{"compound": "Eu2CdZn", "space_group": "P4/mmm", "method": "LDA (VWN)", "maximum local spin moment [μ_B]": 6.746}
{"compound": "Al6P5As", "space_group": "Cm", "method": "GFN1-xTB (tight binding)", "mean atomic volume [Å³/atom]": 21.5}
{"compound": "cubic perovskite barium tin oxide", "system": "biaxial ε∥ = +2.4%, (110) plane", "method": "PBE", "mean atomic volume [Å³/atom]": 15.1, "expt.": "unstrained BaSnO3 (Pm-3m): volume 13.87 Å³/atom (diffraction)"}
{"compound": "ordered Zn0.5Hg0.5Br2", "system": "two-dimensional (2D) nanosheet, isotropic in-plane strain of +1.2%", "method": "PBEsol", "valence band maximum below the vacuum level [eV]": 6.82}
{"compound": "GaVO4", "space_group": "Cmmm", "system": "at 10 GPa", "method": "PBE", "mean atomic volume [Å³/atom]": 9.7}
{"compound": "Cd6S3Se2Te", "space_group": "P31m", "method": "LDA", "incompressibility [GPa]": 57}
{"compound": "Sn7Si5", "space_group": "P3m1", "method": "SevenNet-l3i5 (machine-learned potential)", "incompressibility [GPa]": 53}
{"compound": "r-boron nitride", "method": "LDA", "elastic stiffness coefficient c33 [GPa]": 42.09, "elastic stiffness coefficient c44 [GPa]": 8.06}
{"compound": "purple gold (AuAl2)", "space_group": "Fm-3m", "system": "with the lattice vectors of AuGa2", "method": "MS2", "DOS near EF (about ±0.2 eV) [states/eV per atom]": 0.302, "average Fermi velocity [10⁵ m/s]": 11.17}
{"compound": "HfZr2N3", "space_group": "P-3m1", "method": "PET-OMAD-S (machine-learned potential)", "mean atomic volume [Å³/atom]": 11.6}
{"compound": "TiV2NbO8", "space_group": "C2/m", "system": "biaxial ε∥ = +2.4%, (010) plane", "method": "MACE-MPA-0 (machine-learned potential)", "E_strain [meV/atom]": 9.570, "avg. in-plane stress (+ = tension) [GPa]": 5.682}
{"compound": "Ag2In", "space_group": "P63/mmc", "method": "LDA", "DOS near EF (about ±0.2 eV) [states/eV per atom]": 0.264}